Computed values

TaNb2HfC3 (R3m), neutral Hf vacancy, 28-atom cell, from the pure elements by PET-OMat-S (machine-learned potential) -> ΔE_f 3.68 eV
rutile-type ruthenium dioxide by DFT (PBEsol) -> average volume per atom 10.3 Å^3/atom; vs observed: volume = 10.46 Å³/atom (diffraction)
WTe2CrO12 (Pmm2) by PET-MAD-S 1.6 (machine-learned potential) -> average volume per atom 13.3 Å^3/atom
TiBrCl (P4/nmm) by DFT-LDA (remark: doubtful: the gap is so narrow that the bands may be inverted) -> average electron effective mass 0.72 m₀
rock-salt cesium chloride(001) surface (Fm-3m), d_slab = 3.4 Å by HSE06 hybrid DFT -> E_vac − E_VBM 6.52 eV; vs observed: CsCl (Pm-3m): ionisation energy = 7.71 eV (photoelectric threshold)
ScGe2SbSe5 (P3m1), freestanding sheet, 2-layer stack by DFT-LDA (remark: doubtful) -> workfunction 6.45 eV
BaTaNb2O6 (Amm2), neutral Nb interstitial, 30-atom cell, from the pure elements by DFT-LDA -> ΔE_f 1.78 eV
Cd8Se5Te3 (Cm), neutral Se vacancy (site 3 of 5), 32-atom cell, from the pure elements by PET-OMAD-S (machine-learned potential) -> ΔE_f 2.53 eV